Computed values

At the r2SCAN+rVV10 level, tetragonal Ti3Sn2O10 in P4_2/mnm shows a mean atomic volume of 11 Å³/atom.
According to r²SCAN, the (10-10) surface plane of hexagonal La3ZnAlS7 in P6_3 has a surface formation energy of 0.6 J m⁻².
At the r²SCAN level, orthorhombic Sc2BiS in Pnma shows a mean atomic volume of 23 Å³/atom.
According to G0W0 with the Bethe-Salpeter equation (from r2SCAN), rhombohedral ordered SrSe0.5S0.5 in R-3m (remark: another exciton's) has a calculated binding energy of the exciton associated with the optical gap of 0.31 eV.
At the r²SCAN level, trigonal CdPt2Se3 in P-3m1 shows an E_form of -0.5 eV/atom.
According to r²SCAN, the (001) surface plane of tetragonal Ti4NbN4 in I4/m (remark: on (001), next to Ti) has a r2SCAN H2* dissociation barrier of 0.43 eV, a dissociative adsorption barrier of gas-phase H2 (r2SCAN) of 0.312 eV and an E_TS for H2 dissociation in r2SCAN of 0.31 eV.
At the r²SCAN level, alpha-Bi2Mo3O12 shows a theoretical density of 6.21 g/cm³, a ΔE vs. competing phases of -3 meV atom⁻¹ and an energy of cohesion of 5.18 eV/atom. As measured, Bi2Mo3O12 (P21/c) has a density of 5.95 g/cm³.
According to the study of adsorption in HSE06 (starting from r2SCAN's structures), the (100) surface plane of tetragonal BeCdGe2P4 in I-4 has an energy of oxygen adsorption with the Heyd–Scuseria–Ernzerhof (HSE06) functional of -0.51 eV, an energy of sulfur adsorption with the Heyd–Scuseria–Ernzerhof (HSE06) functional of -1.07 eV and a HSE06 adsorption energy of O relative to that of S of 0.56 eV.
According to r²SCAN, the (221) surface plane of orthorhombic Gd3GaO6 in Cmc2_1 (remark: may be polar) has a surface formation energy of 1.2 J m⁻².
According to PBEsol, the (001) surface plane of tetragonal Zr4TaAl3 in I4/mcm has a work function of 4.0 eV.
According to r²SCAN, the (312) surface plane of tetragonal CoSn2 in I4/mcm has a work function of 4.4 eV.
According to r2SCAN+rVV10, the Co interstitial (Co_i) in tetragonal ordered Mg0.25Hg0.25Zn0.5Se in I-42m (remark: may include the filling of a band) has a binding energy (BE) of one additional Co atom of -2.41 eV.
At the r²SCAN level, the (001) surface of Ba24FeSn7O40 in C2 shows a surface formation energy of 0.7 J m⁻².
According to r²SCAN, AuSn8W7O32 in P1 (remark: the magnetic order is undecided) has a total magnetic moment per atom of 0.0 μB/atom.
At the r²SCAN level, orthorhombic Ca2Pd2Bi in Fdd2 shows a total magnetic moment per atom of 0.0 μB/atom.
At the r²SCAN level, a neutral O monovacancy (V_O) in orthorhombic PdCr2O6 in Pnnm shows a vacancy-induced Δμ_tot of 0.00 μB.
At the HSE06 level, monoclinic ZnBeSi2N4 in Pc shows a calculated direct band gap of 6.15 eV, a theoretical density of 4.17 g/cm³ and a ΔE vs. competing phases of 34 meV atom⁻¹.
According to r2SCAN+rVV10, orthorhombic CaAuIn in Pnma has a mean atomic volume of 24 Å³/atom. Measurements on CaAuIn (Pnma) find a volume of 23.72 Å³/atom (diffraction).
At the HSE06+D3 level, rhombohedral ZrW7S16 in R3m shows a calculated E_g of 0.0 eV.
According to the study of a defect (r2SCAN, against HSE06's band edges), Bi substituting for Se (Bi_Se) in monoclinic ordered CuInSe0.5S1.5 in C2 has a ΔH_f of the defect at E_F = E_VBM + E_g/2 in its most favorable growth limit of 1.36 eV and a defect formation energy at mid-gap on the lowest-energy site under the most favorable growth conditions of 1.36 eV.
According to r²SCAN, rhombohedral SmAgO2 in R-3m has a theoretical density of 6.78 g/cm³ and a ΔE vs. competing phases of 12 meV atom⁻¹.
At the r²SCAN level, the (001) surface plane of orthorhombic Ag2Se in Pnma shows a surface formation energy of 0.3 J m⁻².
According to r2SCAN+rVV10, tetragonal ordered AlSb0.5As0.5 in P-4m2 has an elongation of the Wulff shape of 1, a flatness of the Wulff construction of 1.01, an area fraction of the dominant facet family in the Wulff shape of 64 %, an average surface energy of the equilibrium crystal shape of 0.82 J m⁻², an E_form (5 nm NP) of -0.212 eV/atom and a sphericity of the Wulff shape of 0.92.
At the r²SCAN level, the (100) surface plane of D03 Fe3Ga in Fm-3m shows a surface formation energy of 2.1 J m⁻².
At the r2SCAN+rVV10 level, monoclinic CoSi3P3 in P2_1 shows an E_form of -0.3 eV/atom.
According to r²SCAN, rhombohedral K4CdP2 in R-3m has a modulus of rigidity of 9 GPa and a Young's modulus E of 22 GPa.
According to DD-RSH-CAM, zinc-blende CdSe in F-43m has a calculated electronic band gap from the dielectric-dependent range-separated hybrid DD-RSH-CAM of 2.08 eV. When it is measured, the band gap is 1.7 eV (zincblende, 300 K).
At the r²SCAN level, monoclinic NdTa3O9 in P2_1/m shows a mean atomic volume of 13 Å³/atom. Experiment gives NdTa3O9 (P21/m) a volume of 12.79 Å³/atom (diffraction).
At the HSE06 level, breathing pyrochlore LiInCr4S8 shows a calculated E_g of 1.7 eV.
According to r²SCAN, a neutral Hf monovacancy (V_Hf) in tetragonal Hf2Rh in I4/mmm has a vacancy-induced Δμ_tot of 3.43 μB.
According to r²SCAN, the (001) surface plane of orthorhombic TiSn3O8 in Immm has a VBM depth below vacuum of 7.8 eV.
According to r2SCANh, Ti15MoS32 in R-3m has an E_form of -1.5 eV/atom.